DFT results

formula & symmetry & case & experimental value & functional & remark & result \\
\hline
tetragonal mercury(I) iodide & I4/mmm, no. 139 & - & band gap 2.37 eV (at 300 K, by optical absorption, on a single crystal) & HSE06+D3 & doubtful: two programs disagree under rev-vdW-DF2 & calculated band gap E$_g$ 2.55 eV \\
NbWMoMn & Imm2 & - & - & SevenNet-0 (machine-learned potential) & - & volume 15.4 Å³ per atom \\
rock-salt ZrN & Fm-3m & +2.25% shear strain between [001] and [110] & - & HISS & - & electronic density of states near the Fermi level (within about 0.2 eV) 0.268 states/eV per atom; average Fermi velocity 12.15 10⁵ m/s; strain energy E$_s$ 2.036 meV per atom; shearing stress (τ) 2.782 GPa \\
rhombohedral YPdZn$_4$ & R3m, no. 160 & - & - & r2SCAN & - & ρ 7.629 g/cm³; mean nearest-neighbour distance 2.721 Å; a 5.157 Å; c-axis lattice parameter 12.96 Å; average distance from the Zn site to its first coordination shell 2.823 Å \\
Ti4C5 & I4/m & on the lattice of Ti4N5 & - & r2SCAN & - & calculated band gap E$_g$ 0.00 eV \\
Ta6NiPt3 & Amm2 & - & - & PET-OMat-S (machine-learned potential) & - & incompressibility 212 GPa \\
orthorhombic CsRb$_3$AuBr$_3$ & Amm2, no. 38 & - & - & r2SCAN & - & CBM effective mass 0.63 m0 \\
monoclinic Si$_3$C$_2$Ge & Cm, no. 8 & - & - & r2SCAN & - & electronic density of states near the Fermi level (within about 0.4 eV) 0.137 states/eV per atom; maximum phonon frequency at Γ (simulation cell) 853.2 cm⁻¹ \\
Hf2SnTiO8 & Cmm2 & - & - & MVS & - & calculated smallest valence-to-conduction band gap at the same k-point 2.909 eV \\
tetragonal Cd$_2$PtAg & P4/mmm, no. 123 & fixed Mg$_2$PtAg cell & - & WC & - & electronic density of states near the Fermi level (within about 0.2 eV) 0.341 states/eV per atom \\
Hg3GeO4 & P1 & - & - & HSE06+D3(BJ) & - & Debye temperature from elastic constants 177.5 K \\
monoclinic Rb$_2$InLuS$_4$ & P2/m, no. 10 & - & - & PBEsol & - & CBM effective mass 0.37 m0 \\
L12 titanium trialuminide & Pm$\bar{3}$m, no. 221 & - & TiAl3 (DO22, I4/mmm): formation enthalpy -146.4 kJ/mol (298 K) & LAK & - & formation energy from the elements -0.41 eV atom⁻¹ \\
rhombohedral CuInAlGa$_3$O$_8$ & R3m, no. 160 & - & - & PBEsol & - & volume 10.6 Å³ per atom \\
tetragonal Zn$_3$Sc$_2$Os & P4/mmm, no. 123 & - & - & r2SCAN & - & frequency of the lowest Γ-point optical mode (negative values denote imaginary frequencies) 79.23 cm⁻¹ \\
rhombohedral CuAlSn$_2$O$_6$ & R3, no. 146 & at 4 GPa & - & rigid-ion Morse (force field) & - & volume 10.1 Å³ per atom \\
tetragonal FePt$_2$Zn & P4/mmm, no. 123 & - & - & RPA@PBEsol & doubtful: it includes the strain energy of another functional's geometry & formation energy from the elements -0.49 eV atom⁻¹ \\
SiGe & P4322 & - & - & GLLB-SC & - & calculated smallest valence-to-conduction band gap at the same k-point 0.728 eV \\
NiAg2Si & I4/mmm & - & - & BLYP & - & volume 16.2 Å³ per atom \\
trigonal K$_2$NaRhH$_6$ & P$\bar{3}$m1, no. 164 & - & - & HSE06 & - & incompressibility 14 GPa \\
CoMn3B2 & Fmm2 & on the lattice of PdMn3B2 & - & PBEsol & doubtful: two programs disagree under PBEsol & electronic density of states near the Fermi level (within about 0.2 eV) 1.327 states/eV per atom; spin polarization near E$_F$ 35.79 %; largest atomic spin magnetic moment 1.704 μ_B \\
cubic NbTi$_2$ & Fd$\bar{3}$m, no. 227 & - & - & PBEsol & doubtful: two programs disagree under PBEsol & electronic density of states near the Fermi level (within about 0.2 eV) 1.983 states/eV per atom \\
BeAgVO4 & I-4 & - & - & PBEsol & - & stiffness matrix element C33 102.7 GPa; stiffness matrix element C44 26.89 GPa; ν$_{VRH}$ 0.335; longitudinal acoustic velocity (polycrystalline average) 5.222 km/s; aggregate shear-wave velocity V$_S$ 2.599 km/s; Debye temperature from elastic constants 372.1 K \\
cubic Hf$_2$RuAu & Fm$\bar{3}$m, no. 225 & - & - & r²SCAN+D3(BJ)+SOC & - & electronic density of states near the Fermi level (within about 0.2 eV) 0.738 states/eV per atom; average Fermi velocity 4.869 10⁵ m/s \\
rhombohedral Ga$_2$AlBP$_4$ & R3m, no. 160 & biaxial ε$_∥$ = -0.75%, (11$\bar{2}$0) plane & - & HSE06 & - & calculated smallest valence-to-conduction band gap at the same k-point 1.622 eV \\
rhombohedral Sc$_2$ZnGeO$_6$ & R3, no. 146 & +1.8% shear, axes [11$\bar{2}$0] and [1$\bar{1}$00] & - & HSE06+BSE & - & n(589 nm) with excitonic effects 2.128 \\
AuCd-type MoIr & - & - & volume 14.64 Å³/atom (diffraction) & PET-OMAD-S (machine-learned potential) & - & volume 14.5 Å³ per atom \\
tetragonal ZrNbAs & I4/mmm, no. 139 & - & - & HISS & - & volume 18.1 Å³ per atom \\
tetragonal MgMnSi & P4/nmm, no. 129 & - & - & r²SCAN+D3(BJ) & not the ground state & ρ 3.845 g/cm³; mean nearest-neighbour distance 2.525 Å; a 3.810 Å; c-axis lattice parameter 6.384 Å; average distance from the Mg site to its 8 nearest neighbors 2.812 Å \\
YNiBi & P63/mmc & - & - & PBEsol+DMFT & - & largest long-lived d-shell local moment in the paramagnetic state 0.030 μ_B; maximum equal-time d-shell moment 0.928 μ_B; quasiparticle mass enhancement 1/Z 1.084 \\
tetragonal hafnium silicon selenide & P4/nmm, no. 129 & - & density 8.65 g/cm³ (tetragonal, X-ray density), a = 3.63, c = 8.32 Å & PBEsol & - & ρ 8.995 g/cm³; mean nearest-neighbour distance 2.659 Å; a 3.574 Å; c-axis lattice parameter 8.254 Å; average distance from the Si site to its 8 nearest neighbors 2.647 Å \\
Ti3Rh3Ni2B & P-62m & - & - & PBEsol & - & electronic density of states near the Fermi level (within about 0.4 eV) 0.507 states/eV per atom; VRH shear modulus G 110.2 GPa; polycrystalline Young's modulus (Hill) 285.2 GPa; stiffness matrix element C11 394.5 GPa; stiffness matrix element C12 172.6 GPa; stiffness matrix element C13 138.5 GPa \\